Computed values

Formula; Symmetry; System; Theory; Remark; Result; expt.
Ca2PtGe2; C2/m; Sn substituting for Ge (4-fold site), 1 in 12; r²SCAN; -; "lattice constant a 10.72 Å; cell parameter along the b axis 4.403 Å; unit cell dimension c 10.56 Å; mean distance between the dopant and its 4 nearest neighbours 2.746 Å; relative change in volume per atom 1.517 %"; -
intermetallic HfZrIrW3; R3m; -; GGA-PBEsol; -; volume per atom 17.5 Å³/atom; -
HfPdNiAl; P-6m2; (11-20) surface, 4.1 Å film; HISS; -; work function φ 4.38 eV; -
intermetallic TiNbMo4 (100); Cmmm; 8.9 Å film; GGA-PBEsol; -; density of electronic states g(E) within roughly 0.2 eV on either side of the Fermi level 0.875 states/eV per atom; -
alpha-MoB2; P6/mmm; Na substituting for Mo, 1 in 18; HSEsol; doubtful: the cell isn't fully relaxed; density of electronic states g(E) within roughly 0.4 eV on either side of the Fermi level 0.358 states/eV per atom; -
cesium silver gold selenide (CsAgAu2Se2); C2/m; -; LC-ωPBE; -; "theoretical largest Eg near the Fermi energy 6.667 eV; theoretical occupied-unoccupied gap 6.667 eV"; -
TiNbCN; C2/m; -; GGA-PBEsol; -; theoretical band gap Eg 0.00 eV; -
copper mercury oxide (CuHgO2); C2/m; (010) surface, 4.5 Å film; HSE; -; CBM depth below vacuum 4.62 eV; -
Sr2Ru3O8; C2/m; (110) surface, 5.4 Å film; r²SCAN; -; maximum local spin moment 1.230 Bohr magnetons; -
B1 uranium arsenide; -; substitutional lanthanum impurity at the uranium site (LaU), 1 in 16; GGA-PBEsol; -; "density of electronic states g(E) within roughly 0.4 eV on either side of the Fermi level 2.770 states/eV per atom; spin polarization near EF 72.43 %; maximum local spin moment 1.905 Bohr magnetons"; -
intermetallic Pd5Ag4 (100); I4/mmm; 16.8 Å film; PET-MAD-S 1.6 (machine-learned potential); -; surface energy per unit area 1.52 J/m²; -
magnesium zinc oxide (MgZn7O8); C2/m; neutral native oxygen interstitial (O_i), 48-atom cell; r²SCAN+rVV10; -; "theoretical largest Eg near the Fermi energy 2.050 eV; theoretical occupied-unoccupied gap 2.050 eV"; -
intermetallic NbVFe2 (110); P4/mmm; 7.9 Å film; PBEsol+DMFT; -; "largest long-lived d-shell local moment in the paramagnetic state 0.558 Bohr magnetons; highest instantaneous on-site magnetic moment of the d electrons 1.940 Bohr magnetons; ratio of the quasiparticle effective mass to the band mass 1.555"; -
ZrGeO4; I41/a; -; DD-r²SCANH; -; "theoretical largest Eg near the Fermi energy 6.743 eV; theoretical occupied-unoccupied gap 6.743 eV"; -
MgHg2Zn2Te5; R3m; (11-20) surface, 8.9 Å film; r²SCAN; -; valence band maximum below the vacuum level 5.45 eV; -
intermetallic Ta2NbAl2; -; (100)-oriented slab, about 14 Å thick (on the ordered crystal's own axes); WC; -; density of electronic states g(E) within roughly 0.2 eV on either side of the Fermi level 0.632 states/eV per atom; -
yttrium ruthenium cobalt silicide (Y2Ru3CoSi4); P-4m2; substitutional iron impurity at the cobalt site (FeCo), 1 in 4; PET-OMat-S (machine-learned potential); -; energy of substitution 0.36 eV; -
ScNbO4; C2/c; -; r²SCAN+D3(BJ); -; ΔHf -3.37 eV/atom; -
TiP2S6; R3; neutral interstitial lithium (Li_i), 36-atom cell; HLE17; -; "theoretical largest Eg near the Fermi energy 0.794 eV; theoretical occupied-unoccupied gap 0.037 eV"; -
intermetallic Zr2Al3; P4/m; -; r²SCAN+D3(BJ); doubtful: it includes the strain energy of another functional's geometry; ΔHf -0.53 eV/atom; Zr2Al3 (orthorhombic Zr2Al3 type (oF40), Fdd2): formation enthalpy = -298 kJ/mol, or -0.6177 eV/atom (298 K, solution calorimetry in liquid Al)
Mg2CdZnO4; I-42m; (100) surface, 11.8 Å film; r²SCAN+D3(BJ)-ATM; -; surface energy per unit area 2.72 J/m²; -
intermetallic Mg5TiIr6 (001); Immm; 13.0 Å film; HISS; doubtful: it includes the strain energy of another functional's geometry; surface energy per unit area 1.94 J/m²; -
Al2S2ClBr; Cm; neutral bromine vacancy (VBr), 36-atom cell; PBEsol+D3; -; "net spin magnetisation per cell 1 Bohr magnetons; maximum local spin moment 0.231 Bohr magnetons"; -
hafnium zirconium vanadium selenide (Hf2ZrV2Se10); C2/m; -; r²SCAN+D3(BJ); -; volume per atom 23.3 Å³/atom; -